Ga1 Li1 S1 Se1 in I2₁2₁2₁, orthorhombic | rev-vdW-DF2 | atomic volume: 21.9 Å3/atom
Ni1 Ru1 Sc2 in P4/mmm, tetragonal | LDA (remark: without LO-TO splitting) | top zone-centre optical mode: 335 cm⁻¹
TaNb3W2C3 in P3m1 | r²SCAN | ρab (phonon-limited, 300 K): 22.49 uOhm cm | phonon-induced electrical resistivity in the c direction at 300 K: 21.12 uOhm cm | λ: 0.373 | electronic mean free path at T = 300 K: 7.332 nm
Ca1 O6 Sn1 Y2 in R3, rhombohedral, +1.5% (10-10) biaxial strain | HSE06 | cell length c: 15.17 Å | volumetric mass density: 5.097 g/cm³ | mean NN distance: 2.139 Å | shortest O–neighbor distance in the first coordination shell: 2.067 Å | distance from oxygen to the furthest atom in its first coordination sphere: 2.517 Å | perpendicular strain ε⊥ along the (10-10) normal: -1.201 %
Mg1 Sc1 Zr1 in I4mm, tetragonal | TM | electronic DOS in a window of about ±0.2 eV centered on the Fermi energy: 0.842 states/eV per atom | mean Fermi velocity ⟨vF⟩: 2.516 10⁵ m/s | Drude plasma energy ħω_p averaged over directions: 2.709 eV | ħω_p,ab: 2.992 eV | c-axis Drude plasma frequency: 2.026 eV | orientationally averaged ρλ figure of merit: 20.70 10⁻¹⁶ Ω m²
Nb2 O8 W1 in Cm, monoclinic | LAK (remark: doubtful: it includes the strain energy of another functional's geometry) | formation energy from the elements: -2.80 eV/atom
ordered PtSe₀.₅S₀.₅ in Fmmm, orthorhombic, [100] axis strained by -2.25%, remaining dimensions unchanged | rev-vdW-DF2 (remark: without LO-TO splitting) | top zone-centre optical mode: 396 cm⁻¹
N3 Ti4 in I4/mmm, tetragonal | HSE06 | electronic DOS in a window of about ±0.2 eV centered on the Fermi energy: 0.376 states/eV per atom
Ba2Lu2O5 in P4/mmm, at 4 GPa | DSH+SOC | theoretical Eg (direct): 4.747 eV
Al2 As1 N2 P2 Sb3 in Cm, monoclinic, in the unit cell of In₃Al₂AsN₂P₂ | HSE06 | electronic DOS in a window of about ±0.2 eV centered on the Fermi energy: 0.171 states/eV per atom
Ag1 Sc1 Zr2 in P4mm, tetragonal | MS0 | electronic DOS in a window of about ±0.2 eV centered on the Fermi energy: 1.204 states/eV per atom | mean Fermi velocity ⟨vF⟩: 2.256 10⁵ m/s
ordered Cd₀.₄Zn₀.₆Te in I-4m2, tetragonal | PBEsol | stiffness matrix element C13: 38.32 GPa | stiffness matrix element C33: 63.77 GPa | stiffness matrix element C44: 25.57 GPa | Poisson's ratio (Hill): 0.319 | longitudinal wave velocity of the polycrystalline aggregate: 3.518 km s⁻¹ | isotropic aggregate VS: 1.815 km s⁻¹
Ba2 La1 Nb1 O6 in C2/m, monoclinic | r²SCAN+D3(BJ) | frequency of the lowest Γ-point optical mode (negative values denote imaginary frequencies): 65.44 cm⁻¹ | ⟨ε∞⟩: 4.495 | direction-averaged n(0): 2.120
cubic Ni₄N, (001) in-plane biaxial strain of +2.4%, no out-of-plane cell relaxation | HSE06 (remark: without LO-TO splitting) | top zone-centre optical mode: 637 cm⁻¹
As2 Ca1 Mn2 in P-3m1, trigonal | r²SCAN (remark: not the ground state) | magnetization M: 1.97 μ_B/atom
Mo1 Nb1 Si6 W1 in Fmm2, orthorhombic | PET-MAD-S 1.6 (machine-learned potential) | atomic volume: 13.7 Å3/atom
Al1 As3 In3 P1 in Pmm2, orthorhombic | PBEsol (remark: without LO-TO splitting) | top zone-centre optical mode: 376 cm⁻¹
Al4 As4 Ga2 N1 P1 in Cm, monoclinic, under +4.5% shear between [001] and [010] | r²SCAN | theoretical Eg (direct): 0.711 eV
Cl4 Cs2 Zn1 in I4/mmm, tetragonal | PBEsol+D3(BJ) | θD^el: 143.9 K
ordered Cd₀.₅Hg₀.₅S in Pmc2₁, orthorhombic | r²SCAN (remark: doubtful) | static relative permittivity: 13.9
Ag2 Cu2 Y1 Zn2 in Imm2, orthorhombic | r²SCAN+rVV10 | atomic volume: 16.0 Å3/atom
Au1 Cu5 Ga2 in I4/mmm, tetragonal | PBEsol+D3(BJ) | formation energy from the elements: -0.11 eV/atom
Cu3 Rh6 Si2 Sn1 in Immm, orthorhombic | optPBE-vdW | atomic volume: 13.7 Å3/atom
Ba5Ta4O15 in P-3m1, -1.6% uniaxial strain along [1-100] | PBEsol | theoretical electronic band gap: 3.12 eV; vs measured: unstrained Ba5Ta4O15 (P-3m1): band gap 3.98 eV (powder, UV-vis diffuse reflectance)